Simulation summary

| Compound | Space group | Case | Method | Remark | Average volume per atom [Å³/atom] | measured |
|---|---|---|---|---|---|---|
| KLaNb2Se6 | P4/mmm, No. 123 | - | SevenNet-l3i5 (machine-learned potential) | - | 27 | - |
| diamond (carbon) | - | -0.5% biaxial strain in the (001) plane | GGA-PBE | - | 6 | unstrained C (Fd-3m): volume 5.67 Å³/atom (diffraction) |
| GeSi2C2Sn | Cm | +1% uniaxial strain along [010] | GGA-PBEsol | - | 15 | - |
| GeSSe | P3m1, No. 156 | - | PET-MAD-S 1.6+D3(BJ) (machine-learned potential) | - | 21 | - |
| ZrPt3Si4 | Pm | -1.5% biaxial strain in the (001) plane | GGA-PBEsol | - | 16 | - |
| Pb4C3Ge | P-4m2, No. 115 | -2% biaxial strain in the (001) plane | SevenNet-0 (machine-learned potential) | doubtful: it relaxed to a cell whose proportions differ from the given one's by over 8% | 22 | - |
| B3AlN2As2 | P3m1 | - | GGA-PBEsol | - | 11 | - |
| Mn2OSeI2 | Pmm2, No. 25 | - | LDA | - | 23 | - |
| NiAs-type TiSb | P63/mmc | started as P63/mmc | r²SCAN | - | 22 | volume 22.91 Å³/atom (diffraction) |
| NbWMo2S8 | Cm, No. 8 | -2.4% uniaxial strain along [010] | PBE+D3(BJ) | - | 17 | - |
| HfSi2C3 | P3m1 | - | GGA-PBE | - | 13 | - |
| MnFeAs | P-62m | - | PET-OMat-S (machine-learned potential) | - | 13 | volume 13.38 Å³/atom (diffraction) |
| FeCoB2 | P2_1/m, No. 11 | - | PET-OMat-S (machine-learned potential) | - | 8 | - |
| Hf2ZrNiSi4 | Pm, No. 6 | - | MACE-MPA-0 (machine-learned potential) | - | 16 | - |
| Si3C2 | Imm2 | - | LDA | - | 12 | - |
| Pd2Ag | Cmcm, No. 63 | at 8 GPa | MACE-MPA-0 (machine-learned potential) | - | 15 | - |
| InPbAsI2 | P-6m2, No. 187 | - | rVV10 | - | 42 | - |
| Ga2AlP3 | P3m1, No. 156 | - | CHGNet 0.3.0 (machine-learned potential) | - | 21 | - |
| L10 iron platinum | - | +1% biaxial strain in the (001) plane | GGA-PBE | - | 14 | unstrained FePt (P4/mmm): volume 13.80 Å³/atom (diffraction) |
| zinc-blende GaSb | F-43m | - | r²SCAN | - | 29 | - |
| In3GaTe2Se2 | F222, No. 22 | at 3 GPa | LDA | - | 25 | - |
| Hf3ZrO8 | Cmmm, No. 65 | - | MACE-MPA-0 (machine-learned potential) | - | 11 | - |
| cubic BaTiO3 | Pm-3m | +1.5% biaxial strain in the (110) plane | PET-OMat-S (machine-learned potential) | - | 13 | unstrained BaTiO3 (Pm-3m): volume 12.86 Å³/atom (diffraction) |
| Be5Sc | P6/mmm | -1% biaxial strain in the (0001) plane | r²SCAN | - | 10 | - |
| AuO2 | Fmmm | - | rev-vdW-DF2 | - | 17 | - |
| AgNiSeTe | R3m, No. 160 | at 12 GPa | PW91 | - | 18 | - |
| Cd3Cr2O7 | Cmcm | - | PBE+U | - | 12 | - |
| FeNiB2 | Imma | - | GGA-PBEsol | - | 8 | - |
| half-Heusler HfPtGe | F-43m | - | GGA-PBE | - | 20 | - |
| InGaSeS | P3m1, No. 156 | at 3 GPa | PET-OMat-S+D3(BJ) (machine-learned potential) | - | 24 | - |
| Sc2ZrAs2Se2 | Pmmm | - | LDA | - | 21 | - |
| AlGaN2 | R-3m | - | GGA-PBEsol | - | 9 | - |